Calculated properties

Within r2SCAN, α-SnS (Pnma) is found to have a high-frequency dielectric constant of 11.1. Measurements on SnS (Pnma) find an electronic permittivity of 14 (single crystal, along c, 300 K, oscillator fit to polarised far-infrared reflectivity).
BaZnF4 (Cmc21) was studied in BLYP, where its high-frequency dielectric constant equals 2.43.
Within revPBE+D3, Mn4Nb2O9 (manganese niobium oxide) (P-3c1) (remark: D3 may have made this false) is found to have a high-frequency dielectric constant of 7.35.
Within revPBE+D3, TiBa2Ge2O8 (Cmm2) is found to have a high-frequency dielectric constant of 3.46.
Sr5Nb4O15 (P-3c1) was studied in HSEsol, where its high-frequency dielectric constant equals 4.27.
zinc-blende ZnSe (F-43m) was studied in PBE0, where its high-frequency dielectric constant equals 6.00. Experiment gives it an electronic permittivity of 5.9 (cubic).
Within revPBE, corundum-type Nb2Mg4O9 is found to have a high-frequency dielectric constant of 4.02.
Within r²SCAN0, fluorite-type SrF2 is found to have a high-frequency dielectric constant of 2.06. In experiments on it, the electronic permittivity is 2.07 (on a single crystal).
Within r2SCAN, cubic BAs (F-43m) (on the r2SCAN+rVV10 structure) is found to have a high-frequency dielectric constant of 9.30.
chalcopyrite SnCdP2 was studied in r²SCAN0, where its high-frequency dielectric constant equals 8.96. Experiment gives SnCdP2 (I-42d) an electronic permittivity of 10 (chalcopyrite).
Bi2MoO6 (bismuth molybdenum oxide) (P2_1/c) was studied in revPBE+D3 (remark: D3 may have made this false), where its high-frequency dielectric constant equals 5.60.
Within HSE06+D3, perovskite MnRbF3 is found to have a high-frequency dielectric constant of 2.27. As measured, MnRbF3 (Pm-3m) has an electronic permittivity of 2.09 (single crystal, infrared reflectivity at room temperature).
KTP-type TlTiO5P was studied in B3LYP, where its high-frequency dielectric constant equals 3.78.
Within HSEsol, BaDy2CuO5 (Pnma) is found to have a high-frequency dielectric constant of 4.29.
double perovskite EuBa2SbO6 was studied in HSE06, where its high-frequency dielectric constant equals 3.88.
KCl (potassium chloride) was studied in r²SCANh, where its high-frequency dielectric constant equals 2.22. Experimentally, it has an electronic permittivity of 2.19.